Calculated properties

According to r²SCAN, Ta substituting for Zr (site 3 of 4) in HfZrN2 (P3m1) (25% Ta) has a density of states within about 0.4 eV of the Fermi energy of 0.246 states/eV per atom.
At the PBEsol level, a sheet of Zr2Sn2S4Te3Se shows a formation energy of -0.74 eV/atom.
At the rev-vdW-DF2 level, ThCr2Si2-type Rh2BaAs2(101) surface (3.8 Å thick film) shows a calculated E_g of 0.00 eV.
At the HSE06@PBE level, ordered Sn0.25Si0.75(100) surface (#42) (H-terminated 8.1 Å slab) shows an ionization energy of 5.04 eV.
At the LDA level, TiCrP (P-62m) (remark: doubtful: it includes the strain energy of another functional's geometry) shows a formation energy of -1.06 eV/atom.
According to rev-vdW-DF2, ordered Hf0.8Zr0.2N (#87) has a density of states within about 0.4 eV of the Fermi energy of 0.298 states/eV per atom.
According to PBE, Sc2H3F3 (R32) has a lattice parameter a of 5.621 Å and a unit cell dimension c of 13.80 Å.
According to optB88-vdW, TaZrLi(10-10) surface (#194) (12.4 Å thick film) (remark: doubtful: it includes the strain energy of another functional's geometry) has a surface energy σ of 1.52 J m⁻².
At the r²SCAN level, the (010) surface of AgCuS (Pnma) (4.0 Å film) shows an ionization energy of 5.45 eV.
According to MACE-MPA-0 (machine-learned potential), ZnNiS4 (#14) (remark: without LO-TO splitting) has a top zone-centre optical mode of 451 1/cm.
According to PBEsol, Ir3V(100) surface (#139) (9.5 Å thick film) has a workfunction of 5.07 eV.
At the HSEsol level, CdI2-type manganese diiodide (remark: not the ground state) shows a net spin moment of 1.67 Bohr magnetons per atom.
At the HSEsol level, ordered Sn0.25Si0.25Ge0.5 (#115) shows a calculated maximum gap around the Fermi energy of 0.536 eV and a calculated HOMO-LUMO gap of 0.536 eV.
According to LDA, NiCo2Si6(110) surface (#71) (9.2 Å thick film) (remark: doubtful) has a density of states within about 0.2 eV of the Fermi energy of 0.359 states/eV per atom.
At the PBE+D3(BJ) level, Sb substituting for Mo in MoWS4 (P-6m2) (under -1% of biaxial strain in the (0001) plane, 1 in 4) shows a calculated maximum gap around the Fermi energy of 0.228 eV and a calculated HOMO-LUMO gap of 0.000 eV. When undoped MoWS4 (alloy, P63/mmc) is measured, the band gap is 1.4 eV (photoluminescence at ambient conditions).
According to PBEsol, Li4Ag2InBi (R3m) has an average volume per atom of 18.0 Å3/atom.
At the r²SCAN level, Al6CuNi3Co2 (#25) (remark: doubtful: it includes the strain energy of another functional's geometry) shows a formation energy of -0.57 eV/atom.
At the PET-OMat-S (machine-learned potential) level, Hf substituting for Nb (Hf_{Nb}) in sulvanite copper niobium selenide (#215) (substitution level 1/4) shows a substitutional energy of -0.58 eV.
According to WC, nickel trialuminide (NiAl3) (#12) has a density of states within about 0.4 eV of the Fermi energy of 0.354 states/eV per atom.
According to PBE+D3(BJ), a 2D slab of ordered Hf0.5Zr0.5SeTe (#12) (1 ML) has a cleavage energy E_cl of 0.48 J m⁻².
At the r²SCAN level, ordered W0.25Mo0.75N (#42) shows a density of states within about 0.4 eV of the Fermi energy of 0.514 states/eV per atom.
According to r²SCAN, a neutral Se vacancy (site 4 of 4) in W3MoSe8 (Imm2) (24-atom cell, from the pure elements) (remark: doubtful: it includes the strain energy of another functional's geometry) has a defect formation enthalpy ΔH_f of 3.27 eV.
According to r²SCAN, rock-salt cadmium monoxide(110) surface (5.0 Å thick film) has a surface energy σ of 1.56 J m⁻². Experiment gives CdO (Fm-3m) a mean surface energy of 0.5 J/m² (rough surface enthalpy from heat of dissolution of powder, heat of solution calorimetry).
According to SevenNet-l3i5 (machine-learned potential), CdZn4Se5 (I-4m2) has an average volume per atom of 24.8 Å3/atom.
According to LDA, the (11-20) face of gallium mononitride (GaN) (#166) (7.9 Å thick film) (remark: doubtful: it includes the strain energy of another functional's geometry) has a surface energy σ of 1.82 J m⁻².
According to r²SCAN, PdNiGe2 (#31) has a lattice parameter a of 3.520 Å, a b of 5.557 Å, a unit cell dimension c of 6.054 Å, a volumetric mass density of 8.705 g/cm^3, an average nearest-neighbor distance ⟨d_NN⟩ of 2.413 Å and a minimum nearest-neighbour distance of 2.402 Å.
At the PET-OMat-S (machine-learned potential) level, BiSn4Ga2Au4Sb (#111) shows a highest phonon frequency at q = 0 for the cell used in the calculation of 150.9 1/cm and a ΔH_mix relative to Au2GaSn2Sb (P-4m2) and Au2GaSn2Bi (P-4m2) of -0.033 meV per atom.
According to PBE, a neutral Sb vacancy defect (Vac_{Sb}) in ordered In0.5Al0.5P0.5Sb0.5 (#25) (supercell size: 32 atoms) has an average outward movement of the atoms coordinating the defect site of -0.251 Å and a largest displacement magnitude among host-lattice atoms of 0.619 Å.
At the PBEsol level, ordered Ga0.25Sc0.75N (#47) shows a lattice parameter a of 3.128 Å, a b of 4.458 Å and a unit cell dimension c of 6.202 Å.
According to PBE, Nb6AsP5 (#5) has a lattice parameter a of 4.765 Å, a b of 11.48 Å and a unit cell dimension c of 7.520 Å.
At the LDA level, cuprite (dicopper oxide) (remark: doubtful: it includes the strain energy of another functional's geometry) shows a formation energy of -0.46 eV/atom. In experiments on it, the formation enthalpy is -168.6 kJ/mol (cuprite, 298 K).
At the PBE level, the (110) surface of TiRuAgAl (F-43m) (8.9 Å film) shows an average nearest-neighbor distance ⟨d_NN⟩ of 2.562 Å, a geometric slab thickness excluding atomic radii of 7.124 Å and a minimum nearest-neighbour distance of 2.438 Å.